crystal	symmetry	system	lab value	functional	remark	result
ZnIr2Hf	#225	neutral v_Hf center, pure-element reservoirs, 32-atom supercell	-	LDA+SOC	doubtful: it includes the strain energy of another functional's geometry	ΔEf 5.78 eV
BiBaS2F(1 0 1)	#129	11.8-Å-thick slab	-	HISS	-	E_vac − E_CBM 3.82 eV
NpAs2(1 0 0)	#129	9.8-Å-thick slab	-	GGA-PBEsol	-	electronic density of states near the Fermi level (within about 0.2 eV) 2.353 states/eV per atom; electron spin polarization in an energy window around EF 82.74 %; maximum local spin moment 3.198 Bohr magnetons
Cr2B	#140	Ga_B center, on 1 of 8 sublattice sites	-	HSE06 hybrid DFT	doubtful: it includes the strain energy of another functional's geometry	energy of substitution 3.82 eV
Al10CuNiMo4	#47	neutral Mo_Al center (next to 8 Al and 4 Mo), supercell size: 32 atoms	-	r2SCAN meta-GGA	-	average outward relaxation of the first-neighbor shell around the defect 0.011 angstrom; greatest distance moved by any host atom 0.046 angstrom
VMg3O4	#13	neutral Li_i center, supercell size: 32 atoms	-	HSE06 hybrid DFT	doubtful	calculated largest energy gap near the Fermi level 2.612 eV; M_tot per cell 0.250 Bohr magnetons; maximum local spin moment 2.738 Bohr magnetons
InSc4YN6	#156	neutral In_Sc center (site 1 of 4), supercell size: 36 atoms	-	RS-DDH	-	calculated largest energy gap near the Fermi level 1.321 eV; calculated ε(lowest unoccupied) − ε(highest occupied) 1.321 eV
PdSr2	-	(001) film, approximately 10 Å thick	-	SOGGA	-	electronic density of states near the Fermi level (within about 0.2 eV) 0.624 states/eV per atom
GdRu3B2	P6/mmm	-	a = 5.493, c = 3.024 Å (diffraction)	GGA-PBEsol	-	cell length a 5.469 angstrom; unit-cell parameter c 2.991 angstrom
Al8Fe4Sc	#139	neutral Sc_Fe center, pure-element reservoirs, 26-atom supercell	-	MACE-MPA-0 (machine-learned potential)	-	ΔEf 2.00 eV
TaNb3C2N2	P-6m2	neutral Nb vacancy (next to 6 N), 32-atom cell	-	HSE06 hybrid DFT	-	electronic density of states near the Fermi level (within about 0.4 eV) 0.301 states/eV per atom
InGaAlN3	P3m1	-	-	PBE0@PBE	-	calculated largest energy gap near the Fermi level 2.599 eV; calculated ε(lowest unoccupied) − ε(highest occupied) 2.599 eV
CoCuAl	P21/m	(100) surface, 15.4 Å film	-	r²SCAN+rVV10	-	net magnetic moment μ 0.56 μ_B/atom
Ni2PdSc	#123	Ag_Pd center, on 1 of 8 sublattice sites	-	EV93	doubtful: the average over energy may be far from the value at the Fermi level itself, and can even change the other way	electron spin polarization in an energy window around EF -27.70 %
Ta2CN(11-20)	#156	6.5-Å-thick slab	-	GGA-PBEsol	-	electronic density of states near the Fermi level (within about 0.2 eV) 0.420 states/eV per atom
SnPb2Se2Te	#156	neutral v_Se center (next to 3 Pb and 3 Sn), pure-element reservoirs, 24-atom supercell	-	SevenNet-0 (machine-learned potential)	-	ΔEf 1.52 eV